{"formula": "Sc2PtO2", "sg": "I4/mmm, #139", "xc": "SevenNet-l3i5 (machine-learned potential)", "average volume per atom [Å³/atom]": 14.5}
{"formula": "BaAg2SnS4", "sg": "I222, #23", "case": "-2.4% uniaxial strain parallel to [010]", "xc": "MACE-MPA-0 (machine-learned potential)", "average volume per atom [Å³/atom]": 25.7, "expt.": "unstrained BaAg2SnS4 (I222): volume 24.78 Å³/atom (diffraction)"}
{"formula": "RbGaGeCl6", "sg": "P312, #149", "xc": "SCAN+rVV10", "average volume per atom [Å³/atom]": 29.4}
{"formula": "ordered SbP0.5As1.5Ga", "sg": "Pmm2, #25", "xc": "r2SCAN meta-GGA", "average volume per atom [Å³/atom]": 27.0}